Q: What does DFT-PBEsol give for cubic SnHfO$_4$ in F-43m?
A: The ρ is 3.406 g/cm³, the mean nearest-neighbor separation is 1.923 Å, the lattice parameter along the a axis is 8.898 Å and the mean bond length between the Sn site and its 4 nearest neighbours is 1.931 Å.

Q: What does DFT-PBEsol give for rhombohedral Sn$_2$SiC$_2$ in R3m?
A: The ρ is 5.731 g/cm³, the mean nearest-neighbor separation is 2.137 Å, the lattice parameter along the a axis is 3.273 Å, the unit-cell parameter c is 54.26 Å and the mean distance between the Sn site and its first-shell neighbors is 2.883 Å.

Task: estimate the DFT-PBEsol result for stishovite (silica).
Answer: ρ 4.180 g/cm³, mean nearest-neighbor separation 1.774 Å, lattice parameter along the a axis 4.210 Å, unit-cell parameter c 2.693 Å and minimum pair distance r$_{min}$ around Si sites 1.774 Å
In the lab, it shows a density of 4.29 g/cm³ (stishovite, quenched, zero pressure) and a = 4.179, c = 2.665 Å (powder).

Task: estimate the DFT-r2SCAN result for tetragonal Cr$_5$B$_2$Si in I4/mcm.
Answer: ρ 6.467 g/cm³, mean nearest-neighbor separation 2.111 Å, lattice parameter along the a axis 5.553 Å, unit-cell parameter c 10.31 Å and mean distance between the Cr site and its first-shell neighbors 2.305 Å

Q: What does DFT-r2SCAN give for rhombohedral ScInGa$_2$O$_6$ in R3?
A: The ρ is 6.032 g/cm³, the mean nearest-neighbor separation is 1.973 Å, the lattice parameter along the a axis is 5.224 Å, the unit-cell parameter c is 13.81 Å and the mean bond length between the Ga site and its 6 nearest neighbours is 2.023 Å.

Task: estimate the DFT-PBEsol result for orthorhombic TiZrO$_4$ in Cmmm.
Answer: ρ 4.873 g/cm³, mean nearest-neighbor separation 1.986 Å, lattice parameter along the a axis 6.641 Å, cell length b 6.707 Å, unit-cell parameter c 3.108 Å and mean bond length between the Ti site and its 6 nearest neighbours 1.980 Å
In the lab, TiZrO4 (orthorhombic, Pbcn) shows a density of 5.15 g/cm³ (theoretical density from unit cell).

Task: estimate the DFT-PBEsol result for macedonite (lead titanate).
Answer: ρ 7.999 g/cm³, mean nearest-neighbor separation 1.999 Å and lattice parameter along the a axis 3.875 Å
As measured, it has a density of 8.014 g/cm³ (perovskite, from unit-cell volume) and a = 3.902, c = 4.156 Å (tetragonal perovskite, single crystal, 298 K, neutron diffraction).

Task: estimate the DFT-PBEsol result for kagome LuMn$_6$Sn$_6$ in P6/mmm.
Answer: ρ 9.233 g/cm³, mean nearest-neighbor separation 2.716 Å, lattice parameter along the a axis 5.353 Å, unit-cell parameter c 8.818 Å and mean bond length between the Mn site and its 10 nearest neighbours 2.703 Å
Experimentally, it has a = 5.508, c = 8.989 Å (powder X-ray diffraction).

Task: estimate the DFT (LDA) result for hexagonal Cu$_3$Sn in P-6m2.
Answer: ρ 8.830 g/cm³, mean nearest-neighbor separation 2.497 Å, lattice parameter along the a axis 2.969 Å, unit-cell parameter c 7.622 Å and mean bond length between the Cu site and its 12 nearest neighbours 2.744 Å
When Cu3Sn (orthorhombic Cu3Ti type, Pmmn) is measured, the density is 8.9 g/cm³.

Q: What does DFT-PBEsol give for orthorhombic Zr$_2$SiAs in Pmn2$_1$?
A: The ρ is 6.633 g/cm³, the mean nearest-neighbor separation is 2.657 Å, the lattice parameter along the a axis is 3.983 Å, the cell length b is 6.854 Å, the unit-cell parameter c is 5.236 Å and the mean bond length between the As site and its 9 nearest neighbours is 2.746 Å.

Q: What does DFT-PBEsol give for monoclinic BaCdN$_2$C$_2$S$_2$Cl$_2$ in Pm?
A: The ρ is 3.264 g/cm³, the mean nearest-neighbor separation is 1.864 Å, the lattice parameter along the a axis is 5.691 Å, the cell length b is 4.107 Å, the unit-cell parameter c is 9.911 Å and the interaxial angle β in the conventional cell is 106.4 °.

Q: What does DFT-PBEsol give for monoclinic Hf$_4$VCr$_2$N$_7$ in C2/m?
A: The ρ is 10.99 g/cm³, the mean nearest-neighbor separation is 2.133 Å, the lattice parameter along the a axis is 9.740 Å, the cell length b is 4.396 Å, the unit-cell parameter c is 6.886 Å and the interaxial angle β in the conventional cell is 97.92 °.

Q: What does DFT-PBE give for MgNi2O4 in Fddd (remark: not the ground state)?
A: The ρ is 4.778 g/cm³, the mean nearest-neighbor separation is 1.926 Å, the lattice parameter along the a axis is 8.018 Å, the cell length b is 8.073 Å, the unit-cell parameter c is 8.836 Å and the mean bond length between the Ni site and its 4 nearest neighbours is 1.917 Å.

Task: estimate the rev-vdW-DF2 result for rhombohedral YbGePCl in R3m.
Answer: ρ 5.428 g/cm³, mean nearest-neighbor separation 2.608 Å, lattice parameter along the a axis 3.811 Å, unit-cell parameter c 22.77 Å and mean bond length between the P site and its 6 nearest neighbours 2.691 Å

Task: estimate the DFT-r2SCAN result for tetragonal TaWRh$_6$ in P4/mmm (remark: doubtful).
Answer: ρ 14.24 g/cm³

Task: estimate the PBE+D3(BJ) result for PbSnCl6 in R3.
Answer: ρ 3.803 g/cm³, mean nearest-neighbor separation 2.524 Å, lattice parameter along the a axis 6.929 Å, unit-cell parameter c 16.97 Å and mean bond length between the Cl site and its 2 nearest neighbours 2.695 Å

Task: estimate the DFT-PBE result for rhombohedral In$_4$GaAs$_5$ in R3m.
Answer: ρ 5.276 g/cm³, mean nearest-neighbor separation 2.619 Å, lattice parameter along the a axis 4.316 Å, unit-cell parameter c 52.89 Å and mean bond length between the As site and its 4 nearest neighbours 2.644 Å

Task: estimate the DFT (LDA) result for cesium sodium bismuth fluoride (Cs2NaBiF6) in Fm-3m.
Answer: ρ 5.714 g/cm³, mean nearest-neighbor separation 2.411 Å, lattice parameter along the a axis 8.926 Å and mean bond length between the Bi site and its 6 nearest neighbours 2.240 Å
In experiments on Cs2NaBiF6 (Fm-3m), a = 9.19 Å (diffraction).

Q: What does DFT-r2SCAN give for orthorhombic Cd$_2$PbSnS$_4$ in Cmmm?
A: The ρ is 6.166 g/cm³, the mean nearest-neighbor separation is 2.817 Å, the lattice parameter along the a axis is 8.033 Å, the cell length b is 11.34 Å, the unit-cell parameter c is 4.014 Å and the mean bond length between the Cd site and its 6 nearest neighbours is 2.838 Å.

Q: What does DFT-PBE give for tetragonal Ge$_3$SnTi$_2$O$_9$ in P4/mmm?
A: The ρ is 5.207 g/cm³, the mean nearest-neighbor separation is 2.097 Å, the lattice parameter along the a axis is 3.951 Å, the unit-cell parameter c is 11.77 Å and the mean bond length between the Ge site and its 12 nearest neighbours is 2.789 Å.

Task: estimate the DFT-PBEsol result for rhombohedral thallium bismuth telluride (TlBiTe$_2$) in R-3m.
Answer: ρ 8.221 g/cm³, mean nearest-neighbor separation 3.188 Å, lattice parameter along the a axis 4.501 Å, unit-cell parameter c 23.09 Å and mean bond length between the Te site and its 6 nearest neighbours 3.236 Å
When it is measured, the density is 8.06 g/cm³ (rhombohedral, experimental density) and a = 4.526, c = 23.116 Å (CsCl2I type).

Q: What does DFT (LDA) give for tetragonal MoCoCuAl$_6$ in I4mm?
A: The ρ is 4.465 g/cm³, the mean nearest-neighbor separation is 2.438 Å, the lattice parameter along the a axis is 3.920 Å, the unit-cell parameter c is 18.41 Å and the mean bond length between the Co site and its 8 nearest neighbours is 2.393 Å.

Q: What does DFT-PBEsol give for tetragonal Mn$_3$Ni$_3$Sn$_2$ in P4mm?
A: The ρ is 9.065 g/cm³, the mean nearest-neighbor separation is 2.608 Å, the lattice parameter along the a axis is 3.760 Å, the unit-cell parameter c is 7.492 Å and the mean bond length between the Ni site and its 12 nearest neighbours is 2.641 Å.

Task: estimate the DFT-PBE result for zinc blende boron phosphide.
Answer: ρ 2.951 g/cm³, mean nearest-neighbor separation 1.969 Å, lattice parameter along the a axis 4.547 Å and mean bond length between the B site and its 4 nearest neighbours 1.969 Å
Experimentally, it has a density of 2.97 g/cm³ (cubic, theoretical density) and a = 4.538 Å (zincblende, 298 K).

Task: estimate the DFT-PBE result for orthorhombic LaZrGa$_2$Pb$_2$ in Amm2.
Answer: ρ 8.396 g/cm³, mean nearest-neighbor separation 2.942 Å, lattice parameter along the a axis 4.291 Å, cell length b 4.404 Å, unit-cell parameter c 16.41 Å and mean bond length between the La site and its 12 nearest neighbours 3.447 Å

Task: estimate the PBE+D3(BJ) result for 1T-PtSSe.
Answer: ρ 9.219 g/cm³, mean nearest-neighbor separation 2.450 Å, lattice parameter along the a axis 3.678 Å, unit-cell parameter c 4.707 Å and mean bond length between the Pt site and its 6 nearest neighbours 2.462 Å

Task: estimate the DFT-r2SCAN result for Sc2O3 in P42/mcm.
Answer: ρ 3.471 g/cm³, mean nearest-neighbor separation 2.092 Å, lattice parameter along the a axis 5.017 Å, unit-cell parameter c 5.243 Å and mean bond length between the Sc site and its 6 nearest neighbours 2.149 Å
In experiments on Sc2O3 (Ia-3), the density is 3.8 g/cm³.

Q: What does DFT-PBEsol give for orthorhombic NbSb$_2$O$_6$ in Pbca?
A: The ρ is 5.860 g/cm³, the mean nearest-neighbor separation is 2.012 Å, the lattice parameter along the a axis is 5.182 Å, the cell length b is 5.466 Å, the unit-cell parameter c is 17.31 Å and the mean bond length between the Sb site and its 7 nearest neighbours is 2.395 Å.

Q: What does DFT-PBEsol give for K2NiF4-type Sr$_2$CrO$_4$?
A: The ρ is 5.462 g/cm³, the mean nearest-neighbor separation is 2.076 Å, the lattice parameter along the a axis is 3.756 Å, the unit-cell parameter c is 12.55 Å and the mean bond length between the Cr site and its 6 nearest neighbours is 1.909 Å.
As measured, it has a = 3.819, c = 12.505 Å (powder XRD).

Task: estimate the DFT-PBEsol result for monoclinic Ta$_4$Co$_6$RhCu in Cm.
Answer: ρ 13.53 g/cm³, mean nearest-neighbor separation 2.468 Å, lattice parameter along the a axis 8.369 Å, cell length b 4.761 Å, unit-cell parameter c 7.664 Å and interaxial angle β in the conventional cell 90.48 °

Task: estimate the PBE+D3(BJ) result for rhombohedral NbSTe in R3m.
Answer: ρ 6.343 g/cm³, mean nearest-neighbor separation 2.576 Å, lattice parameter along the a axis 3.456 Å, unit-cell parameter c 19.17 Å and mean bond length between the Nb site and its 3 nearest neighbours 2.463 Å

Q: What does DFT-PBE give for Tl6PSbO6 in Cm?
A: The ρ is 6.985 g/cm³, the mean nearest-neighbor separation is 2.116 Å, the lattice parameter along the a axis is 7.162 Å, the cell length b is 7.934 Å, the unit-cell parameter c is 12.54 Å and the interaxial angle β in the conventional cell is 100.2 °.